Calculated properties

compound, space group, case, method, remark, result, measured
cristobalite-type BPO4, I-4, -, PBE+D3(BJ), -, electron effective mass 1.41 m_e, -
TaTi₃Si₂Ge₂, "Pmmm, no. 47", -1.5% biaxial strain in the (100) plane, PBE, -, calculated band gap 0.00 eV, -
CdCl2, R-3m, +3% shear strain between [1-100] and [0001], optB88-vdW, without LO-TO splitting, highest zone-center phonon 225 cm-1, -
CeNi₄Si, "Cmmm, no. 65", -, SevenNet-l3i5 (machine-learned potential), -, volume 13.8 Å³/atom, -
Zn₄ZrSb₂As₂, "P4/mmm, no. 123", +3% biaxial strain in the (001) plane, PBEsol, -, volume 22.8 Å³/atom, -
Ga₆AlN₃As₄, "R3m, no. 160", +1% biaxial strain in the (0001) plane, PBEsol, -, strain normal to the (0001) plane -0.512 %, -
Na₃BiMn₂O₆, "Fddd, no. 70", -, PBE+U, -, volume 12.6 Å³/atom, -
PbSi2C3, Imm2, +1.6% uniaxial strain along [010], PBE0@PBE, -, calculated band gap 2.00 eV, -
MgCd₂Zn₂S₅, "R3m, no. 160", -, PBE, -, hole mass (harmonic mean over directions) 0.499 m_e, -
diaboleite (H₄Pb₂CuO₄Cl₂), -, +2% biaxial strain in the (001) plane, CHGNet 0.3.0 (machine-learned potential), -, volume 15.6 Å³/atom, unstrained H4Pb2CuO4Cl2 (P4mm): volume 14.63 Å³/atom (diffraction)
WCrO6, Amm2, -, r²SCAN+rVV10, -, lattice constant a 7.080 Å; lattice constant b 5.473 Å; lattice constant c 5.542 Å; density 5.132 g/cm³; mean distance to the nearest neighbour 1.713 Å, -
MnCoNi₆, "P4/mmm, no. 123", +1.6% biaxial strain in the (001) plane, PBEsol, -, lattice constant a 3.542 Å; lattice constant c 6.879 Å; density 8.965 g/cm³; mean distance to the nearest neighbour 2.455 Å; shortest distance from Co to its first shell of neighbours 2.440 Å; longest distance from Co to its first shell of neighbours 2.505 Å, -